{"compound": "dhcp aluminum(0001) surface", "system": "4.7 Å thick", "method": "PBE", "avg. NN distance rNN [angstrom]": 2.840, "film thickness t from the outermost nuclear positions [angstrom]": 2.397, "shortest interatomic distance [angstrom]": 2.840}
{"compound": "ordered MgS0.25Se0.75(11-20) surface", "space_group": "No. 187", "system": "11.1 Å thick", "method": "revTPSS", "electron affinity [eV]": 2.85}
{"compound": "FeNi6Sb", "space_group": "No. 123", "system": "neutral vacant nickel site (next to 4 Fe and 8 Ni), 32-atom supercell, referenced to the pure elements", "method": "PBEsol", "defect formation enthalpy ΔHf [eV]": 2.05}
{"compound": "molybdenum diphosphide (MoP2)", "space_group": "No. 36", "system": "(010) slab, 5.6 Å thick", "method": "vdW-DF2", "electron work function [eV]": 4.94}
{"compound": "Sn2SiGeO8", "space_group": "No. 1", "method": "LDA", "directionally averaged hole effective mass (harmonic mean) [m₀]": 3.997}
{"compound": "MgZn2O3", "space_group": "No. 8", "system": "indium atom occupying a zinc lattice site (site 2 of 4), 1-in-12 replacement", "method": "vdW-DF-cx+U", "computed maximum gap around the Fermi energy [eV]": 1.664, "computed energy gap between occupied and unoccupied states [eV]": 0.000, "experiment": "MgZn2O3 (alloy, P63mc): band gap = 3.99 eV (film, optical transmission)"}
{"compound": "ordered PdGe0.5Si0.5", "space_group": "No. 31", "method": "vdW-DF-cx", "density of states within about 0.4 eV of the Fermi energy [states/eV per atom]": 0.261}
{"compound": "FeCo2Zn(110) surface", "space_group": "No. 123", "system": "4.0 Å thick", "method": "PBE", "surface energy γ [J/m^2]": 1.79}
{"compound": "PtNi2", "space_group": "No. 11", "method": "PBE", "unit cell dimension a [angstrom]": 4.470, "b [angstrom]": 2.672, "lattice parameter c [angstrom]": 6.368, "density ρ [g/cm^3]": 13.64, "avg. NN distance rNN [angstrom]": 2.542, "cell angle beta (conventional cell) [degrees]": 90.29}
{"compound": "alpha-manganese(II) sulfide(001) surface", "space_group": "No. 225", "system": "5.1 Å thick", "method": "SevenNet-l3i5 (machine-learned potential)", "remark": "not the ground state", "surface energy γ [J/m^2]": 0.20}
{"compound": "HfSe2", "space_group": "P63/mmc", "system": "sheet, 1 layer", "method": "PBE+D3(BJ)", "avg. NN distance rNN [angstrom]": 2.691, "geometric thickness (center to center of the outermost atoms) [angstrom]": 3.368, "unit cell dimension a [angstrom]": 3.636}
{"compound": "ordered W0.25Mo0.75N", "space_group": "No. 156", "system": "oxygen atom occupying a nitrogen lattice site (site 8 of 8), x_O = 4.17%", "method": "LDA", "unit cell dimension a [angstrom]": 2.819, "lattice parameter c [angstrom]": 22.59, "mean dopant–neighbour distance over the 6 closest atoms [angstrom]": 2.216, "relative change in mean atomic volume [%]": 0.208}
{"compound": "K2NiF4", "space_group": "I4/mmm", "system": "Cu substituting for Ni, 1 in 4", "method": "PBE", "ΔE_sub [eV]": 0.71}
{"compound": "AuCuSn2(10-10) surface", "space_group": "No. 164", "system": "3.7 Å thick", "method": "WC", "electron work function [eV]": 4.33}
{"compound": "θ-aluminum oxide(001) surface", "space_group": "No. 12", "system": "11.0 Å thick", "method": "BLYP", "electron affinity [eV]": 3.59, "experiment": "Al2O3 (amorphous): electron affinity = 3 eV"}
{"compound": "anti-Ruddlesden-Popper Ca4P2O(100) surface", "system": "8.9 Å thick", "method": "HSE06", "electron affinity [eV]": 1.92}
{"compound": "ordered Hf0.5Zr0.5O2(010) surface", "space_group": "No. 59", "system": "3.6 Å thick", "method": "PBE", "surface energy γ [J/m^2]": 0.81}
{"compound": "GeSi5C5Sn", "space_group": "No. 146", "system": "boron atom occupying a silicon lattice site (site 2 of 3), 1-in-10 replacement", "method": "PET-OMat-S (machine-learned potential)", "ΔE_sub [eV]": 0.96}
{"compound": "Ba2TiRuO6", "space_group": "No. 123", "method": "MACE-MPA-0 (machine-learned potential)", "V/N [A^3/atom]": 13.3}
{"compound": "V2MoO8", "system": "nanosheet", "method": "r²SCAN", "remark": "doubtful", "ionisation energy [eV]": 8.74}
{"compound": "antimony triselenide (Sb2Se3)", "space_group": "No. 62", "system": "iodine atom occupying a selenium lattice site (2-fold site), 1-in-24 replacement", "method": "r2SCAN+rVV10", "remark": "doubtful: it includes the strain energy of another functional's geometry", "ΔE_sub [eV]": 0.46}
{"compound": "ZrTi2N3", "space_group": "Immm", "system": "(010) surface, 8.8 Å film", "method": "PET-OMAD-S (machine-learned potential)", "surface energy γ [J/m^2]": 1.31}
{"compound": "titanium monosilicide (TiSi)", "space_group": "No. 65", "system": "(010) slab, 4.1 Å thick", "method": "PBEsol", "surface energy γ [J/m^2]": 1.26}
{"compound": "t-hafnia(100) surface", "system": "5.3 Å thick", "method": "PBEsol", "electron affinity [eV]": 2.13, "experiment": "HfO2 (phase not stated): electron affinity = 2.5 eV"}